Calculated properties

Compound, Symmetry, Theory, Incompressibility [GPa], expt.
rhombohedral Hg2PF, "R3m, #160", SevenNet-l3i5 (machine-learned potential), 43, -
orthorhombic La2PdNiGa4, "Amm2, #38", PET-OMat-S (machine-learned potential), 80, -
monoclinic Ni4GeSi3, "P21/m, #11", SevenNet-0 (machine-learned potential), 156, -
B2 MgAu, Pm-3m, PET-MAD-S 1.6 (machine-learned potential), 76, -
cubic silver (Ag), "Fm-3m, #225", optB86b-vdW, 107, "bulk modulus 103.6 GPa (fcc, 298 K)"
trigonal Ni2In2Bi, "P3m1, #156", PET-OMat-S (machine-learned potential), 71, -
zinc-blende AlAs, F-43m, GFN1-xTB (tight binding), 67, bulk modulus 77 GPa (zincblende)
wurtzite cadmium oxide, -, PBEsol, 103, "CdO (Fm-3m): bulk modulus 150 GPa (powder, high-pressure X-ray diffraction)"
orthorhombic PbGe7, "Amm2, #38", PET-MAD-S 1.6 (machine-learned potential), 54, -
cubic lead zirconate, "Pm-3m, #221", CHGNet 0.3.0 (machine-learned potential), 174, "PbZrO3 (orthorhombic (I), Pbam): bulk modulus 154 GPa (Birch-Murnaghan fit with K' fixed at 4, high-pressure X-ray diffraction)"
cubic Mg3Cd, "Pm-3m, #221", PBE+U, 39, -
tetragonal Mg2YCP, "P4mm, #99", PET-OMAD-S (machine-learned potential), 79, -